| Compound | Space group | System | Theory | Remark | Result | observed |
|---|---|---|---|---|---|---|
| cesium lithium mercury selenide (CsLiHgSe2) | I-4m2 | - | DFT (PBEsol) | - | hole effective mass (harmonic mean over directions) 0.333 m_0; G_VRH 14.53 GPa; modulus of elasticity (Hill average) 36.47 GPa; elastic tensor component C11 54.96 GPa; elastic tensor component C12 9.95 GPa | - |
| ordered ZrMo0.5W0.5Ge2Si2 | C222 | - | PET-OMat-S (machine-learned potential) | without LO-TO splitting | highest optical phonon frequency at Γ 391 cm-1 | - |
| potassium copper sulfide (KCuS) | Cmcm | - | DFT (PBEsol) | - | cell volume per atom 21.0 Å³/atom | - |
| NiCu2In4 intermetallic | R-3m | +3% biaxial strain in the (0001) plane | PET-MAD-S 1.6 (machine-learned potential) | - | cell volume per atom 19.7 Å³/atom | - |
| HfZrPtS6 | P3m1 | +2.25% biaxial strain in the (0001) plane | M08-SO | - | computed band gap 3.59 eV | - |
| TiAgCu4 intermetallic | F-43m | - | HSE12 | - | density of electronic states g(E) within roughly 0.2 eV on either side of the Fermi level 0.423 states/eV per atom | - |
| C1 Ga2 S1 | I-42d | - | DFT (PBEsol) | - | bulk modulus B0 113 GPa | - |
| Ta2V3Fe intermetallic | R-3m | - | PET-OMat-S (machine-learned potential) | - | bulk modulus B0 203 GPa | - |
| VN (vanadium(III) nitride) | I41md | - | r2SCAN+rVV10 | - | cell volume per atom 8.5 Å³/atom | VN (Fm-3m): volume 8.79 Å³/atom (diffraction) |
| ordered Sc2In0.5Ga0.5C | P-6m2 | - | HSE12s | - | cell volume per atom 18.0 Å³/atom | - |
| orthorhombic lanthanum gallium oxide | Pnma | - | r2SCAN meta-GGA | - | static relative permittivity 27.0 | static permittivity 25 (orthorhombic, at 1 MHz) |
| YAl2 (yttrium dialuminide) | P6/mmm | -1% biaxial strain in the (0001) plane | DFT-LDA | without LO-TO splitting | highest optical phonon frequency at Γ 388 cm-1 | - |
| SrIn2S4 | I422 | - | AFQMC | - | cohesive energy Ec 3.935 eV/atom | - |
| SrCaPt2Cd intermetallic | Imm2 | - | rev-vdW-DF2 | doubtful: it includes the strain energy of another functional's geometry | ΔEf -0.78 eV/atom | - |
| CrRu2Sn intermetallic | R-3m | - | HSE06 hybrid DFT | - | cell volume per atom 14.7 Å³/atom | - |
| Ge2Si | I41/amd | -1% biaxial strain in the (110) plane | r2SCAN meta-GGA | - | lattice parameter a 3.948 Å; cell length c 16.55 Å; calculated density 4.465 g/cm3; ⟨dNN⟩ 2.394 Å; minimum distance from Si to its nearest neighbors 2.394 Å; maximum distance from Si to its first-shell neighbors 2.394 Å | - |
| AgInTe2 (silver indium ditelluride) | I-42d | -0.8% biaxial strain in the (100) plane | GW (G₀W₀@HSE06) | - | computed direct band gap 1.098 eV | unstrained AgInTe2 (I-42d): smallest direct gap 1.12 eV (300 K, absorption) |
| indium gallium aluminum phosphide (InGaAlP3) | Pmm2 | - | PBEsol+D3(BJ) | doubtful | electron band mass 0.16 m_0 | - |
| Mo2PtNi intermetallic | P4/mmm | - | DFT-LDA | - | cell volume per atom 13.5 Å³/atom | - |
| MgS (magnesium monosulfide) | R3m | - | r2SCAN meta-GGA | - | lattice parameter a 4.019 Å; cell length c 29.19 Å; calculated density 2.063 g/cm3; ⟨dNN⟩ 2.450 Å; average distance from S to its 4 nearest neighbors 2.452 Å | MgS (Fm-3m): density 2.68 g/cm³ (pycnometry) |
| Al1 As1 P1 Sc1 | Cc | - | DFT (PBEsol) | - | cell volume per atom 23.8 Å³/atom | - |
| L21 FeCo2Ga | - | -1.5% uniaxial strain along [111] | DFT (PBEsol) | without LO-TO splitting | highest optical phonon frequency at Γ 283 cm-1 | - |
| magnesium tungsten oxide (Mg2W3O8) | P63mc | - | HSE06 hybrid DFT | doubtful: the cells may differ in a second way, such as a distortion that only some of them made, so their differences needn't come from the stated change | computed direct band gap 2.095 eV | - |
| Pd2Au intermetallic | C2/c | - | r2SCAN+SOC | - | density of electronic states g(E) within roughly 0.2 eV on either side of the Fermi level 1.512 states/eV per atom; energy relative to the I4/mmm phase 20.79 meV/atom | - |
| WIr4Al3 intermetallic | P4/mmm | - | HSE06 hybrid DFT | - | ΔEf -0.93 eV/atom | - |
| Sc5Ru intermetallic | C2/m | - | PET-MAD-S 1.6 (machine-learned potential) | - | cell volume per atom 22.1 Å³/atom | - |
| TaTi2SiC4 | P3m1 | at 4.5 GPa | HSE12s | - | density of electronic states g(E) within roughly 0.2 eV on either side of the Fermi level 0.364 states/eV per atom | - |
| Pt1 S1 Si1 | Pca21 | at 15 GPa | r2SCAN0 | - | computed band gap 3.04 eV | - |
| potassium platinum telluride (K2PtTe2) | Cmc21 | - | DFT (PBEsol) | - | computed direct band gap 1.342 eV | - |
| Na3VO4 (trisodium orthovanadate) | I-42m | - | DFT (PBEsol) | - | computed direct band gap 4.049 eV | - |
| Ag1 Al1 Si1 Te4 | I-4 | - | PET-MAD-S 1.6+D3(BJ) (machine-learned potential) | - | G_VRH 18.19 GPa; modulus of elasticity (Hill average) 46.23 GPa; elastic tensor component C11 47.34 GPa; elastic tensor component C12 23.12 GPa; elastic tensor component C13 28.00 GPa; elastic tensor component C33 50.38 GPa | - |
| Al1 As1 Bi1 P1 | P-4m2 | on the lattice of TlAlPAs | DFT (PBEsol) | without LO-TO splitting | highest optical phonon frequency at Γ 449 cm-1 | - |